[r2SCAN] Zr2MoAu (Fm-3m), +1% biaxial strain in the (001) plane: lowest zone-center optical phonon frequency (negative if imaginary) = 121.0 cm^-1
[PBEsol] Cs2ZnTiTe4 (I-42m): static relative permittivity = 10
[r2SCAN+SOC] Mg2Pb4Se5Te (P3m1): direction-averaged hole mass mh (harmonic mean) = 0.625 m_e
[PBEsol] MnGa2S2O2 (C2) (remark: not the ground state): highest zone-center phonon frequency of the computed cell = 589.4 cm^-1, E_mix (ref. MnGa2S4 and MnGa2O4, both I-4) = 34.96 meV per atom
[r2SCAN] Pd4AuSn (C2/m): density of states N(E) averaged over approximately EF ± 0.2 eV = 0.378 states/eV per atom
[HISS] MgZr3N (Pmmm) (remark: without LO-TO splitting): highest phonon wavenumber at q = 0 (without LO–TO splitting) = 597 cm^-1
[r2SCAN] La2NiP2 (I4/mmm): cell volume per atom = 25 A^3/atom
[HSE06] BaPb3SbSe2Br (Immm): direction-averaged hole mass mh (harmonic mean) = 0.162 m_e, highest zone-center phonon frequency of the computed cell = 156.2 cm^-1
[PBEsol] ZrRuNiMg (F-43m): lowest zone-center optical phonon frequency (negative if imaginary) = 169.9 cm^-1, electron-phonon coupling parameter = 0.135, electron MFP at room temperature = 13.79 nm
[HSE06] Nb3MoW (Cmcm): calculated energy band gap = 0.0 eV
[PBEsol] Cs3RbBr4 (Cmmm): arithmetic mean of the Voigt and Reuss shear moduli = 5.91 GPa, aggregate Young's modulus Y (VRH) = 15.35 GPa, polycrystalline Poisson's ratio ν (Hill average) = 0.300, longitudinal wave velocity of the polycrystalline aggregate = 2.360 km s⁻¹, transverse wave speed cT in a polycrystalline solid = 1.262 km s⁻¹
[r2SCAN] BaHfSb2O8 (P-3m1): ρ_calc = 5.320 g/cc, ⟨dNN⟩ = 1.961 Å, length of lattice vector a = 5.801 Å, c-axis lattice parameter = 7.362 Å, mean Hf-site bond distance (CN = 6) = 2.055 Å
[PBEsol] ZrMo2Si6 (C222): lowest zone-center optical phonon frequency (negative if imaginary) = 148.8 cm^-1
[PET-OMAD-S (machine-learned potential)] Li2TeS3 (Cc) (remark: without LO-TO splitting): highest phonon wavenumber at q = 0 (without LO–TO splitting) = 340 cm^-1; vs experiment: Li2TeS3 (P21/c): highest zone-centre phonon 364 cm⁻¹ (powder, FT-Raman spectroscopy)
[PBEsol+SOC] HfNbVN3 (P312): magnetization M = 0.2 μ_B/atom
[SevenNet-l3i5 (machine-learned potential)] Mg3Sc4Rh (P4/mmm): lowest zone-center optical phonon frequency (negative if imaginary) = 50.82 cm^-1
[LAK] SnHfO3 (R3m), -4.5% biaxial strain in the (0001) plane: cell volume per atom = 14 A^3/atom
[PBEsol] SrAl2S4 (strontium thioaluminate) (I422), -1.6% biaxial strain in the (110) plane (remark: without LO-TO splitting): highest phonon wavenumber at q = 0 (without LO–TO splitting) = 518 cm^-1
[rVV10] MgGeO3 (magnesium metagermanate) (P21/m): lowest zone-center optical phonon frequency (negative if imaginary) = 85.12 cm^-1
[HSE06] Ni2SiO4 (nickel orthosilicate) (Fd-3m), -1.6% biaxial strain in the (110) plane (remark: without LO-TO splitting): highest phonon wavenumber at q = 0 (without LO–TO splitting) = 866 cm^-1; vs experiment: unstrained Ni2SiO4 (Fd-3m): highest zone-centre phonon 848 cm⁻¹ (Raman)
[HSE06] Sr2Ca2Mg2AsP3 (Cm): calculated energy band gap = 1.8 eV
[r2SCAN] Mg5Cu (P-62m): formation energy = 0.0 eV atom⁻¹
[r2SCAN] MnNi2Al3 (P4/mmm) (remark: doubtful): K0 = 130 GPa
[PET-OMat-S (machine-learned potential)] Sr2Zn2In2Al3Ga (C2) (remark: without LO-TO splitting): highest phonon wavenumber at q = 0 (without LO–TO splitting) = 302 cm^-1
[PBEsol] ScAsSSe3 (P1): formation energy = -0.6 eV atom⁻¹
[AM05] PbCdSn2Se4 (Pmmm): lowest zone-center optical phonon frequency (negative if imaginary) = -31.67 cm^-1
[SevenNet-l3i5 (machine-learned potential)] ZnCrP2O7 (P1): cell volume per atom = 12 A^3/atom
[r2SCAN+rVV10+SOC] MnAsS4 (C2/m): density of states N(E) averaged over approximately EF ± 0.2 eV = 0.167 states/eV per atom, maximum local spin moment = 2.857 Bohr magnetons, largest single-atom μ_orb (magnitude) = 0.002 Bohr magnetons
[r2SCAN] Ge5Si3 (Cm), -1% biaxial strain in the (010) plane: calculated energy band gap = 0.6 eV
[PBEsol] CsRbAuF6 (Cm), +1% biaxial strain in the (010) plane: ΔE vs. the undeformed cell = 0.402 meV per atom, mean in-plane stress (negative in compression) = 0.322 GPa
[HSE06] YPd2Al (P63/mmc) (remark: without LO-TO splitting): highest phonon wavenumber at q = 0 (without LO–TO splitting) = 281 cm^-1
[PBEsol] AuAlS2 (I-42d): lowest zone-center optical phonon frequency (negative if imaginary) = -31.83 cm^-1